Computed values

Crystal, Space group, Functional, Result, observed
zirconium nitride iodide, I-4m2, HSE, calculated least direct gap 2.31 eV, -
thallium barium lead oxide TlBa2PbO6, R-3, r²SCAN, energy above competing phases 84 meV/atom; states at Fermi level 0.32 per eV per atom, -
chalcopyrite silver aluminum sulfide, -, HSE, calculated band gap 3.16 eV, "band gap 3.19 eV (the energy of the direct band-edge exciton, at 300 K, by thermoreflectance spectroscopy, on a single crystal)"
Ba3CCu2N4, P-4m2, r²SCAN, density 5.43 g/cm³; energy above competing phases 59 meV/atom; cohesive energy 4.68 eV/atom, -
GeSe4Zn2, I-42m, optB86b-vdW, magnetic moment 0.00 μB/atom, -
rubidium copper fluoride RbCuF6, R-3, HSE, calculated least direct gap 2.88 eV, -
sodium gold phosphide NaAu2P, I41/amd, r2SCAN+rVV10, volume 21.0 Å³/atom, -
TcOsAl2, P4/mmm, r²SCAN, density 10.30 g/cm³; energy above competing phases 23 meV/atom; cohesive energy 5.90 eV/atom; states at Fermi level 0.41 per eV per atom, -
HNTi2, R-3m, anisotropic Eliashberg theory in PBEsol, superconducting temperature by anisotropic Eliashberg theory 0.0 K, -
calcium tin arsenide CaSn3As4, Pm-3m, r2SCAN+rVV10, volume 23.8 Å³/atom, -
CsAc(CO3)2, C2/c, r²SCAN, volume 16.7 Å³/atom, -
strontium platinum phosphide SrPtP, P63/mmc, "PBEsol, fully quasi-harmonic", mean linear thermal expansion at 300 K in the full quasi-harmonic approximation by PBEsol 10.9 10⁻⁶/K, -